## RbMnFeS3 (space group C2221)
r2SCAN+rVV10 results
formation enthalpy: -1.04 eV per atom

## BaTeF6 (space group R-3m)
DFT-r2SCAN results
volume: 16.0 Å³ per atom
experiment: BaTeF6 (Fdd2): volume = 16.11 Å³/atom (diffraction)

## LiSrScF6 (space group P312)
DD-r2SCANH with spin-orbit coupling results
calculated electronic band gap: 13.33 eV

## MnNi<sub>4</sub>O<sub>5</sub> (space group R-3m, #166)
DFT-HSE06 results
calculated E<sub>g</sub> (direct): 3.82 eV
crystal density: 6.52 g/cc

## Al<sub>2</sub>MgS<sub>4</sub> (space group I-4, #82)
DFT-PBE results
net magnetic moment μ: 0.00 μB/atom

## AgRbBr<sub>3</sub> (space group C2/m, #12)
r2SCAN+rVV10 results
formation enthalpy: -1.04 eV per atom

## Ag<sub>5</sub>H<sub>2</sub>F<sub>12</sub> (space group C2/m, #12)
DFT-r2SCAN results
crystal density: 5.23 g/cc
ΔE vs. competing phases: 15 meV atom⁻¹
cohesive energy E<sub>c</sub>: 2.94 eV per atom

## Pt<sub>3</sub>Rb<sub>2</sub>S<sub>4</sub> (space group Fddd, #70)
DFT-r2SCAN results
calculated electronic band gap: 1.83 eV